DFT results

We ran r2SCAN on Ti3NbC2N2 in P4mm (remark: doubtful) and found that its resistivity from phonons at 300 K (in the basal plane) is 23.42 μΩ cm, its resistivity from phonons at 300 K (along c) is 46.87 μΩ cm and its electron-phonon coupling constant λ is 0.814. When SnFe3Ge2 in P6/mmm (-0.5% uniaxial strain parallel to [11-20]) is calculated with SevenNet-l3i5 (machine-learned potential), the energy relative to the unstrained cell is 0.157 meV/atom and the uniaxial stress, positive in tension is -0.674 GPa. We ran rVV10+SOC on CuSeO3 in P-1 (remark: not the ground state) and found that its largest spin moment on one atom is 0.569 μB and its largest orbital moment on one atom, in size is 0.059 μB. Experiment gives CuSeO3 (P21/c) an ordered moment of 0.73 μB (for Cu, the larger of two copper sites' moments, at 1.5 K, by neutron diffraction, on a powder and a single crystal). When ordered SnS0.4Se0.4Te0.2 in R3m is calculated with BLYP, the calculated smallest direct gap is 0.317 eV. When ordered Mg0.5Cd0.25Zn0.25Se0.5S0.5 in C2 is calculated with PBEsol, the electron effective mass is 0.17 electron masses. We ran LDA on ZnPtH6 in R-3 and found that its density of states within about 0.2 eV of the Fermi level is 0.052 states/eV per atom. We ran HSE06 on Rb2CaThO4 in P2/m (ε_biax = +3.6% in the (010) plane) and found that its calculated band gap is 4.3 eV. When gallium orthoniobate in F-43m is calculated with optB88-vdW, the Poisson's ratio (Hill average) is 0.424, the longitudinal speed of sound in a polycrystal is 6.537 km/s, the transverse speed of sound in a polycrystal is 2.378 km/s and the elastic Debye temperature is 272.1 K. We ran r2SCAN on CsKAuP in P21/m (at p = 2 GPa) and found that its longest distance from Au to its first shell of neighbours is 2.398 Å and its change in volume is -7.468 %. When Bi2STeCl2 in P3m1 is calculated with r²SCAN+rVV10, the calculated smallest direct gap is 1.343 eV. We ran HISS on In2BNP2 in Cm (-1.5% uniaxial strain parallel to [001]) and found that its volume is 17 Å³ per atom. When Cd3MgS3Se in R3m is calculated with HSE06, the calculated smallest direct gap is 2.459 eV. We ran r2SCAN on silicon(IV) oxide in Ibam and found that its static dielectric constant is 4. Experimentally, SiO2 (amorphous, fused quartz) has a static permittivity of 3.9 (at 1 MHz). When monoclinic Cu2SiS3 in Cc (ε_biax = +3% in the (001) plane) is calculated with r2SCAN, the volume is 18 Å³ per atom. When Pb3ZnSTe3 in Amm2 is calculated with r2SCAN (remark: doubtful), the hole mass (harmonic mean over directions) is 0.640 m_e. When Hf4CuGa in I422 is calculated with LDA (remark: doubtful: it includes the strain energy of another functional's geometry), the formation energy is -0.3 eV per atom.